DFT results

Experimentally, NaNO2 (Imm2) has a formation enthalpy of -85.9 kcal/mol (298 K). At the PBEsol level, ferroelectric sodium nitrite shows a formation energy per atom of -0.95 eV/atom. Experimentally, Yb2CdS4 (Fd-3m) has a volume of 24.24 Å³/atom (diffraction). According to LDA, Yb₂CdS₄ thiospinel has an atomic volume of 23.0 Å^3/atom. Measurements on Y3Sc2Al3O12 (Ia-3d) find a volume of 11.55 Å³/atom (diffraction). According to rVV10, yttrium scandium aluminum garnet (space group Ia3̄d) has an atomic volume of 12.1 Å^3/atom. According to AM05, tetratitanium heptoxide (space group P1̄) has a magnetization M of 0.06 μ_B/atom.